Crystal & Symmetry & observed & Method & Remark & Result \\
\hline
ZnMgK2F6 & #225 & - & GGA-PBEsol & - & mean electronic relative permittivity 2.240; long-wavelength refractive index (mean over directions) 1.497; birefringence (extraordinary less ordinary index) 0.000 \\
Rb2O6IBr & #160 & - & r²SCAN+D4 & - & mean electronic relative permittivity 3.027; long-wavelength refractive index (mean over directions) 1.740; birefringence (extraordinary less ordinary index) -0.133 \\
Si3GeN4O2 & #1 & - & GGA-PBE & - & mean electronic relative permittivity 3.526; long-wavelength refractive index (mean over directions) 1.878 \\
InAlScYN4 & #25 & - & LDA & - & mean electronic relative permittivity 8.548; long-wavelength refractive index (mean over directions) 2.924 \\
K4IBr2Cl & #139 & - & GGA-PBE & - & mean electronic relative permittivity 2.948; long-wavelength refractive index (mean over directions) 1.717; birefringence (extraordinary less ordinary index) -0.008 \\
rhombohedral barium titanate & - & BaTiO3 (P4mm): refractive index = 2.4 (average index), size of the birefringence = 0.097 (single crystal, at 450 nm); BaTiO3 (tetragonal perovskite, P4mm): electronic permittivity = 5.3 (single crystal, ellipsometry) & GGA-PBEsol & - & mean electronic relative permittivity 6.101; long-wavelength refractive index (mean over directions) 2.470; birefringence (extraordinary less ordinary index) -0.084 \\
VCoSi & F-43m & - & GGA-PBE & doubtful & mean electronic relative permittivity 28.26; long-wavelength refractive index (mean over directions) 5.316 \\
PdK2Br3Cl & #38 & - & GGA-PBEsol & doubtful & mean electronic relative permittivity 3.127; long-wavelength refractive index (mean over directions) 1.768 \\